Computed values

- Ag2ZnC4N4S4 (space group C2/c), +1.5% uniaxial strain along [100]: GGA-PBEsol electron band mass 1.21 m_0
- ZrN (space group Fm-3m), on the lattice of TiN: GGA-PBE C44 136.3 GPa, νH 0.320, polycrystalline longitudinal sound velocity 10.25 km/s, polycrystalline shear wave velocity 5.278 km/s, Debye characteristic temperature from elastic data 828.3 K [measured: unstrained ZrN (B1, Fm-3m): Debye temperature = 515 K (calorimetric, computed per mole of metal atoms only, low-temperature specific heat)]
- CuSe (space group Fm-3m): revTPSS formation energy -0.03 eV/atom [measured: CuSe (P63/mmc): formation enthalpy = -39.5 kJ/mol (298 K)]
- rock-salt PbSe (space group Fm-3m): DFT-LDA theoretical density 8.626 g/cm3, average nearest-neighbor distance ⟨dNN⟩ 3.020 angstrom, unit-cell parameter a 6.040 angstrom, Se-site bond length averaged over the 6 nearest neighbours 3.020 angstrom [measured: density = 8.274 g/cm³ (NaCl type, 300 K), a = 6.15 Å (300 K)]
- ScTaO4 (space group P21/c), -1.2% biaxial strain in the (001) plane: optB88-vdW (remark: doubtful) harmonic average of the effective mass of holes over crystal directions 2.118 m_0
- YMn3Nb3Ge6 (space group P6mm), -1.6% biaxial strain in the (0001) plane: GGA-PBEsol unit-cell parameter a 5.295 angstrom, lattice constant c 8.412 angstrom, theoretical density 7.871 g/cm3, average nearest-neighbor distance ⟨dNN⟩ 2.551 angstrom, distance from niobium to the closest atom in its first coordination shell 2.648 angstrom, longest Nb bond length in the first coordination shell 2.768 angstrom
- InAuO (space group Cmme): GGA-PBEsol V/N 19.7 A^3/atom
- YAlN2 (space group P4/mmm): AM05 theoretical minimum vertical band gap 0.418 eV
- Ti2MoIrSi4 (space group Pm), -4.5% biaxial strain in the (001) plane, other dimensions held: GGA-PBE average nearest-neighbor distance ⟨dNN⟩ 2.384 angstrom, distance from molybdenum to the closest atom in its first coordination shell 2.392 angstrom, longest Mo bond length in the first coordination shell 2.592 angstrom
- RbPbI2Br (space group Pmmm), at 8 GPa: DFT-LDA (remark: doubtful: the gap is so narrow that the bands may be inverted) harmonic average of the effective mass of holes over crystal directions 0.168 m_0
- AlBNAs (space group R3m): GGA-PBEsol V/N 12.4 A^3/atom
- YNiO3 (space group R3c), on the lattice of BiNiO3: DFT-LDA density of states within about 0.2 eV of the Fermi energy 0.369 states/eV per atom, spin polarization P close to the Fermi level -23.26 %, largest single-site spin moment (m_max) 0.479 μB [measured: unstrained YNiO3 (monoclinic distorted perovskite, insulating state, P21/c): ordered moment = 1.4 μB (powder, for Ni)]
- TaNbSi2 (space group R-3m), at 5 GPa: GGA-PBEsol volume strain εV -2.806 %
- PbGeTi2O6 (space group P4/mmm): GGA-PBEsol theoretical minimum vertical band gap 1.837 eV
- Sc2InAlN4 (space group Cm): GW (G0W0 from PBEsol) theoretical minimum vertical band gap 2.671 eV
- Hg5Se2Te3 (space group C2), +3% biaxial strain in the (001) plane, other dimensions held: DFT-LDA E_strain 21.00 meV atom⁻¹, average in-plane stress (tensile positive) 3.500 GPa
- PtPdSe4 (space group P2_1/c), -3% biaxial strain in the (010) plane: GGA-PBEsol V/N 20.8 A^3/atom
- karrooite (MgTi2O5) (space group Cmcm), +2% biaxial strain in the (100) plane: GGA-PBE (remark: doubtful) harmonic average of the effective mass of holes over crystal directions 1.827 m_0
- monoclinic HfO2 (space group P2_1/c): MACE-MPA-0 (machine-learned potential) V/N 11.8 A^3/atom [measured: volume = 11.53 Å³/atom (diffraction)]
- matlockite-type BaFI: GGA-PBEsol theoretical electronic band gap 3.74 eV
- Li2IrOsO6 (space group R-3): revTPSS (remark: doubtful: it includes the strain energy of another functional's geometry) formation energy -1.18 eV/atom
- RuCo2NiSi8 (space group Cm), -1% uniaxial strain along [001]: GGA-PBEsol density of states within about 0.4 eV of the Fermi energy 0.346 states/eV per atom, E_strain 0.626 meV atom⁻¹, tension-positive uniaxial stress -1.609 GPa
- PbSi6C4Ge3 (space group R3m): MACE-MPA-0 (machine-learned potential) (remark: doubtful: it relaxed to a cell whose proportions differ from the given one's by over 8%) bulk elastic modulus 79 GPa
- W2MoCrC4 (space group Pmm2), Pmm2 order with 67% unlike pairs: DFT-LDA (remark: doubtful: it includes the strain energy of another functional's geometry) energy relative to the Pmm2 ordering with 44% unlike pairs -7.384 meV atom⁻¹